Calculated properties

Sn2TiS6 (P-31m), free-standing 2D crystal, number of layers: 2 by v2-sregTM => theoretical band gap E_g 0.73 eV
Sn4AgMg5 (P4/mmm) by OFR2 (remark: doubtful: it includes the strain energy of another functional's geometry) => formation enthalpy -0.09 eV atom⁻¹
Ni2Pd3 (C2/c) by HISS (remark: doubtful: the cells may be in different spin or electronic states, so their differences needn't come from the stated change) => DOS near E_F (about ±0.4 eV) 0.438 states/eV per atom, near-E_F spin polarization -51.93 %, largest atomic spin magnetic moment 1.018 μB
Ag2Pd3Y3 (P6_3/mcm) by r²SCAN => DOS near E_F (about ±0.4 eV) 0.575 states/eV per atom
ScKSe2 (R3m), (11-20) facet, 5.9-Å-thick slab by HSE12s => ionization energy 4.82 eV
MgSnZn2O4 (Pmm2), neutral Sn vacancy, 32-atom cell by r2SCAN+D3(BJ) (remark: doubtful) => net spin magnetic moment per cell 0.444 μB, largest atomic spin magnetic moment 0.070 μB
ScAsSe (Pnma), (001) surface, 18.1 Å film by TASK => electron affinity χ 4.23 eV
CoPt5 (Amm2), Ni substituting for Pt (site 3 of 5), 1 in 30 by MACE-MPA-0 (machine-learned potential) => ΔE_sub -0.27 eV
Sr5As3 (P6_3/mcm) by r²SCAN => DOS near E_F (about ±0.4 eV) 0.247 states/eV per atom
IrTi2Ge2 (C2/m), (001) facet, 8.4-Å-thick slab by r²SCAN => average nearest-neighbour interatomic distance 2.523 Å, separation of the film's two opposite outermost atomic planes 6.980 Å, minimum nearest-neighbour distance 2.446 Å
Cs2NaBiCl6 (Fm-3m), S substituting for Cl, 1 in 18 by HISS => theoretical width of the largest electronic gap close to E_F 3.772 eV, net spin magnetic moment per cell 1 μB, largest atomic spin magnetic moment 0.814 μB [experiment: undoped Cs2NaBiCl6 (Fm-3m): optical gap 3.42 eV (UV-vis absorption)]
Au3InSbBi (P21/m) by LDA (remark: doubtful: it includes the strain energy of another functional's geometry) => formation enthalpy -0.07 eV atom⁻¹
zinc titanium nitride (I-42d), neutral fluorine in an interstitial position, 40-atom cell, chemical potentials of the pure elements by PBEsol => E_f 0.19 eV
Ag8Cu (P-1) by PET-MAD-S 1.6 (machine-learned potential) => formation enthalpy 0.04 eV atom⁻¹
Ga2Cu3Mg (P6_3/mmc) by r²SCAN => formation enthalpy -0.12 eV atom⁻¹
Nb4TaIr11 (Amm2), close pair by PBEsol (remark: doubtful) => pair interaction energy (negative = attractive) 0.338 eV